PbTe2 (space group Pa-3); GGA-PBEsol; average volume per atom: 37 Å³ per atom
Rb2AgAlCl6 (space group Fm-3m); GGA-PBEsol (remark: without LO-TO splitting); top zone-centre optical mode: 330 cm-1
Zn2SO (space group Pm); MACE-MPA-0 (machine-learned potential); formation energy per atom: -1.1 eV per atom
Mg4Zn4S5Se3 (space group P3m1); DFT-LDA; average volume per atom: 22 Å³ per atom
LiGaI4 (space group I-4); GGA-PBEsol (remark: doubtful: it relaxed to a cell whose proportions differ from the given one's by over 8%); average volume per atom: 39 Å³ per atom
TiRh2Ga (space group I4/mmm); GGA-PBEsol (remark: doubtful); unscreened plasma energy averaged over polarisation directions: 4.508 eV; ωp (basal plane): 1.558 eV; in-plane ρ0 × λ (⊥ c): 116.6 10⁻¹⁶ Ω m²
ordered AlAs0.25Sb0.75 (space group Pmm2); PET-OMat-S (machine-learned potential); lowest optical phonon frequency at Γ (imaginary shown as negative): 59.38 cm-1
Li3InAl2Se6 (space group I-4); HSE; calculated bandgap energy: 3.4 eV
CuAlTe2 (space group I-42d), -0.8% biaxial strain in the (001) plane; HSE; lowest optical phonon frequency at Γ (imaginary shown as negative): 58.28 cm-1
Ca2MgTe3 (space group P-3m1); GGA-PBEsol; incompressibility: 43 GPa
ordered Al2Se1.5S1.5 (space group Cm), uniaxial strain ε = +1% along [001]; GW (G₀W₀@r2SCAN); calculated Eg (direct): 2.831 eV
LaCu2Al (space group P6_3/mmc); r²SCAN; phonon-limited basal-plane resistivity at 300 K: 35.87 micro-ohm cm; ρc (phonon-limited, 300 K): 105.0 micro-ohm cm; λ: 0.771; electron mean free path λ (300 K): 3.967 nm
CuAlS2 (space group P6_3/mmc); r2SCAN+D3(BJ)-ATM; low-frequency dielectric constant: 9; vs measured: CuAlS2 (I-42d): static permittivity = 7.78 (average over crystal directions)
Sc2TiGeO7 (space group Cm); rigid-ion Morse (force field); GH: 61.84 GPa; E_VRH: 163.3 GPa; ω_max(Γ) of the simulation cell: 1022 cm-1; Poisson's ratio (Hill): 0.320; isotropic aggregate VP: 7.876 km s⁻¹; aggregate shear-wave velocity VS: 4.050 km s⁻¹
antiperovskite Ti3AlC; r²SCAN; unit-cell edge length a: 4.167 angstrom; calculated density: 4.190 g/cc; mean nearest-neighbour distance: 2.256 angstrom; vs measured: a = 4.156 Å (perovskite)
ordered MgAs0.5P1.5 (space group C2); GGA-PBEsol; formation energy per atom: -0.4 eV per atom
Ti3Pt3Ge2Si (space group I-4m2); r²SCAN (remark: without LO-TO splitting); top zone-centre optical mode: 337 cm-1
LaCuGa (space group C2/m); r²SCAN; unit-cell edge length a: 10.39 angstrom; lattice constant b: 4.494 angstrom; cell parameter along the c axis: 7.565 angstrom; calculated density: 6.992 g/cc; mean nearest-neighbour distance: 2.723 angstrom; lattice angle β of the conventional cell: 132.9 °
Sn4ZrS4Se6 (space group P3m1); PET-OMAD-S+D3(BJ) (machine-learned potential); average volume per atom: 23 Å³ per atom
Sc2HfCu (space group P4/mmm), under uniaxial strain of +1% in the [001] direction, other dimensions fixed; HSE; density of states N(E) averaged over approximately EF ± 0.2 eV: 0.907 states/eV per atom; average vF: 3.031 10⁵ m/s; strain energy per atom: 0.954 meV/atom; σ_uniaxial (tensile > 0): 1.361 GPa
B5N4As (space group I-4); GGA-PBEsol; c13: 149.2 GPa; c33: 587.1 GPa; c44: 316.2 GPa; Poisson's ratio (Hill): 0.146; hardness (Vickers, empirical estimate): 40.97 GPa; isotropic aggregate VP: 12.40 km s⁻¹
TiIr2Au (space group P4/mmm); PET-OMAD-S (machine-learned potential); formation energy per atom: -0.5 eV per atom
LaTaGe (space group P4/nmm); HSE; calculated bandgap energy: 0.0 eV
Ba2IrH5 (space group I4mm); r²SCAN; formation energy per atom: -0.7 eV per atom
Rh3Pd3Zn3In2Ga (space group Cmm2); PET-OMat-S (machine-learned potential) (remark: doubtful: the cell and its end members may not have kept one structure); alloy formation enthalpy from the P4mm parent compounds RhPdZnGa and RhPdZnIn: 15.02 meV/atom
K2ZnCl4 (space group I4/mmm), keeping the Rb2ZnCl4 lattice; BEEF-vdW; lowest optical phonon frequency at Γ (imaginary shown as negative): -47.05 cm-1
ordered Cs2S0.5Se0.5 (space group R-3m); ωB97X; calculated bandgap energy: 6.6 eV
In2Al2AsSb3 (space group P3m1); GGA-PBEsol; lowest optical phonon frequency at Γ (imaginary shown as negative): 30.00 cm-1
YInCu2O4 (space group P-3m1), (1+1) SL; GGA-PBEsol; CBM effective mass: 0.49 m₀
PbCd2Se3 (space group P3m1); GGA-PBEsol (remark: doubtful); average electronic part of the relative permittivity: 8.043; n∞ (orientational average): 2.836
MgZrN2 (space group R-3m), +2% biaxial strain in the (0001) plane; DFT-LDA; strain energy per atom: 13.92 meV/atom; avg. in-plane stress (+ = tension): 9.939 GPa
NaSrTeI (space group R3m); r²SCAN; formation energy per atom: -1.7 eV per atom